Li4Cu6Mg2As4S13 in I-42m, no. 121, Ni-for-Cu substitution (Ni_{Cu}) by the study of a defect (r²SCAN, along one configuration coordinate) → room-temperature width of the acceptor's emission band 0.34 eV, defect's Huang-Rhys factor 17.6
LaAlO3 in Imma, no. 74 by r2SCAN → calculated band gap 4.23 eV; vs experiment: LaAlO3 (R-3c): band gap = 5.6 eV (single crystal, optical measurement)
Ir2Mo3O12 in P213, (210) surface by PET-MAD, on structures that it relaxed and DFT didn't (remark: on (210), O next to Ir, H to O) → barrier to splitting gaseous H2O by a learned potential, which relaxed the structures 0.75 eV, barrier to splitting adsorbed H2O by a learned potential, which relaxed the structures 1.56 eV, transition-state energy for splitting H2O by a learned potential, which relaxed the structures 0.75 eV, energy of H2O's fragments side by side by a learned potential, which relaxed the structures 0.74 eV
LiMnPO4 in Cmcm by r2SCAN → bulk modulus 113 GPa
In3AsTe3 in Cm, (001) surface by r²SCAN+rVV10 (remark: may be polar) → surface energy 0.50 J/m2
MgAlAsTe in Pca2_1, no. 29 by r²SCAN+rVV10 → formation energy -0.75 eV/atom
β-In2Se3 in R-3m by r²SCAN+rVV10 → formation energy -0.66 eV/atom; vs experiment: In2Se3 (hexagonal): formation enthalpy = -326 kJ/mol
Pb4Al6O13 in I-43m, no. 217 by HSE06 → calculated least direct gap 3.72 eV
RbIr4GaAl2Ge in P4/nmm, no. 129 by r²SCAN+rVV10 → density 11.16 g/cm³, energy above competing phases 4 meV/atom, cohesive energy 5.73 eV/atom, states at Fermi level 0.16 per eV per atom
La2MgSiN4 in P3121 by r²SCAN+rVV10 → net magnetic moment 0.00 μB/atom
Ti3Ru3PtAu in P2/m, no. 10 by r2SCAN → density 11.63 g/cm³, energy above competing phases 94 meV/atom, cohesive energy 5.88 eV/atom, states at Fermi level 0.44 per eV per atom
Rh3Ga4 in P4/mmm, no. 123 by BEEF-vdW → volume 15.7 Å³/atom
ZrRh2Pd2 in Cmmm, (010) surface by r2SCAN → surface energy 1.46 J/m2
Lu7ScHf6N14 in R-3, no. 148 by r2SCAN → shear modulus 177 GPa, Young's modulus 423 GPa
α-LiGaO2 in R-3m, no. 166 by r²SCAN+rVV10 → density 5.18 g/cm³, energy above competing phases 18 meV/atom, cohesive energy 4.82 eV/atom; vs experiment: LiGaO2 (orthorhombic, point group mm2, Pna21): density = 4.187 g/cm³ (single crystal)
CaNi8Zn4 in I4/mmm, no. 139 by r2SCAN → formation energy -0.14 eV/atom
CuAg5In2 in P4/mmm, no. 123 by r2SCAN → bulk modulus 96 GPa
BaLa12Sn2TcO24 in R-3, no. 148 by r2SCAN → bulk modulus 116 GPa
La2BC in C2/m, no. 12 by r2SCAN → shear modulus 17 GPa, Young's modulus 44 GPa
Sr4Ti3Nb2O15 in R-3m, no. 166 by HSE06 → calculated least direct gap 3.19 eV, calculated band gap with spin-orbit coupling 3.09 eV
La4YON4 in C2/m, no. 12 by r²SCAN+rVV10 → density 6.87 g/cm³, energy above competing phases 20 meV/atom, cohesive energy 6.35 eV/atom, states at Fermi level 0.18 per eV per atom
TiW2C3 in P6_3/mmc, no. 194 by PBEsol → density 12.44 g/cm³, energy above competing phases -10 meV/atom, states at Fermi level 0.15 per eV per atom
Cs2NaRhCl4 in P4/mmm, no. 123 by HSEsol → net magnetic moment 0.00 μB/atom
Cs2NiC2 in P-3m1, no. 164 by r²SCAN+rVV10 → shear modulus 14 GPa, Young's modulus 38 GPa
Li6UHf2N6 in P-31m, no. 162, (0001)-oriented surface by r2SCAN → work function 3.07 eV
Sr7CuIr16O48 in P31m, no. 157, (0001)-oriented surface by r2SCAN → surface energy 0.65 J/m2
Mn3GaC in Cmcm by r2SCAN → largest atomic moment 2.96 μB, magnetisation 1.66 T, size of the spin polarisation at Fermi level 41 %, lead of parallel spins over the best other order 39 meV per magnetic atom; vs experiment: Mn3GaC (cubic perovskite, Pm-3m): saturation moment per atom = 0.852 μB (ferromagnetic cubic phase); Mn3GaC (cubic perovskite type, Pm-3m): ordered moment = 1.8 μB (for Mn, 4.2 K, antiferromagnetic state, neutron diffraction)
stumpflite (PtSb), (10-10)-oriented surface by r2SCAN (remark: on (10−10), nearest to Pt) → barrier to splitting gaseous H2S in r2SCAN 0.37 eV, barrier to splitting adsorbed H2S in r2SCAN 0.52 eV, transition-state energy for splitting H2S in r2SCAN 0.37 eV
Ta2NbC3 in Immm by r2SCAN → net magnetic moment 0.00 μB/atom
SrNi2Al3 in Cmcm, (100) surface, no spin by r2SCAN → surface energy 1.28 J/m2
defect chalcopyrite ZnGa2Te4, (100)-oriented surface by r²SCAN+rVV10 → ionization energy 5.47 eV
Ca3MoO6 in P2_1/c, no. 14, Tc-for-Mo substitution (Tc_{Mo}) by the study of a defect in HSE06 (with r²SCAN+rVV10's lattice and size correction) → dopant donor level below the conduction-band bottom, by HSE06 1.95 eV, defect's acceptor level by HSE06, above the valence-band top 2.47 eV, defect's deepest level by HSE06, from the nearer band edge 1.95 eV